First-principles data

We ran HSE06 on monoclinic Li₂CoSnO₄ (C2) and found that its computed minimum direct band gap is 3.01 eV and its computed energy gap including spin-orbit interaction is 2.87 eV.

When LiCaLaS3 (Pnma) is calculated with HSE06, the computed minimum direct band gap is 2.76 eV and the computed energy gap including spin-orbit interaction is 2.75 eV.

We ran HSE06 on monoclinic AgFe₂Br₈ (C2/m) and found that its computed minimum direct band gap is 0.81 eV.

When monoclinic Na₂Mn₃Cl₈ (C2/m) is calculated with HSE06, the computed minimum direct band gap is 5.14 eV.

When Ce2HfSe5 (Pnma) is calculated with HSE06, the computed minimum direct band gap is 1.33 eV.

We ran HSE06 on monoclinic Tl₂ScNpSe₄ (P2/m) and found that its computed minimum direct band gap is 1.33 eV.

We ran HSE06 on Al4SnTe7 (Pmn21) and found that its computed minimum direct band gap is 2.18 eV, its computed energy gap including spin-orbit interaction is 2.06 eV and its computed SOC-corrected minimum direct gap is 2.15 eV.

When orthorhombic CsCuBrCl (Cmcm) is calculated with HSE06, the computed minimum direct band gap is 3.37 eV and the computed energy gap including spin-orbit interaction is 3.36 eV.

We ran r2SCAN+rVV10 on triclinic C₂₀H₁₈Br₄Cl₂I₂N₂O₂ (P1̄) and found that its computed minimum direct band gap is 1.09 eV and its computed energy gap including spin-orbit interaction is 0.90 eV.

We ran r2SCAN+rVV10 on monoclinic In₃ZrCl₇ (Cm) and found that its computed minimum direct band gap is 2.02 eV.

We ran HSE06 on triclinic C₁₂H₈N₂NaO₈P (P1̄) and found that its computed minimum direct band gap is 3.54 eV and its computed energy gap including spin-orbit interaction is 3.51 eV.

We ran GW (G0W0@r2SCAN) on Ca2FeN2 (C2/m) and found that its computed minimum direct band gap is 1.54 eV, its computed energy gap including spin-orbit interaction is 1.28 eV, its quasiparticle weight at the valence band maximum is 0.70 and its quasiparticle weight at the conduction band minimum is 0.74.

We ran HSE06 on monoclinic Tl₂Ni(CN)₄ (P2₁/c) and found that its computed minimum direct band gap is 3.58 eV, its computed energy gap including spin-orbit interaction is 3.19 eV and its computed SOC-corrected minimum direct gap is 3.44 eV.

When orthorhombic Ag₂BiO₃ (Pnn2) is calculated with HSE06, the computed minimum direct band gap is 1.58 eV, the computed energy gap including spin-orbit interaction is 1.52 eV and the computed SOC-corrected minimum direct gap is 1.52 eV. When it is measured, the optical gap is 1.25 eV (roughly, at an unstated temperature, by spectroscopic ellipsometry, on a polycrystal).

We ran HSE06 on antifluorite K₂PtCl₆ and found that its computed minimum direct band gap is 3.07 eV, its computed energy gap including spin-orbit interaction is 2.95 eV and its computed SOC-corrected minimum direct gap is 2.95 eV.

When KNa3Au2Sb2 (Pm) is calculated with HSE06, the computed minimum direct band gap is 1.04 eV, the computed energy gap including spin-orbit interaction is 0.68 eV and the computed SOC-corrected minimum direct gap is 0.94 eV.

When cubic ordered Mg₀.₇₅Hg₀.₂₅S (P4̄3m) is calculated with HSE06, the computed minimum direct band gap is 2.98 eV, the computed energy gap including spin-orbit interaction is 2.94 eV and the computed SOC-corrected minimum direct gap is 2.94 eV.

We ran HSE06 on triclinic C₁₀H₁₀N₂O₈S₂Zn (P1̄) and found that its computed minimum direct band gap is 3.91 eV and its computed energy gap including spin-orbit interaction is 3.91 eV.

We ran HSE06 on KTlZnF6 (P-31c) and found that its computed minimum direct band gap is 5.22 eV, its computed energy gap including spin-orbit interaction is 5.14 eV and its computed SOC-corrected minimum direct gap is 5.22 eV.

When monoclinic Ag₂HgSnTe₃S (Cm) is calculated with HSE06, the computed minimum direct band gap is 0.56 eV, the computed energy gap including spin-orbit interaction is 0.40 eV and the computed SOC-corrected minimum direct gap is 0.42 eV.

We ran HSE06 on NiClF3 (P1) and found that its computed minimum direct band gap is 1.07 eV.

When rhombohedral Cs₂RbNp₃O₁₂ (R3̄m) is calculated with HSE06, the computed minimum direct band gap is 2.76 eV, the computed energy gap including spin-orbit interaction is 2.32 eV and the computed SOC-corrected minimum direct gap is 2.32 eV.

We ran HSE06 on CsLi6IrO6 (R-3m) and found that its computed minimum direct band gap is 1.66 eV.

When triclinic MnPF (P1̄) is calculated with HSE06, the computed minimum direct band gap is 1.15 eV.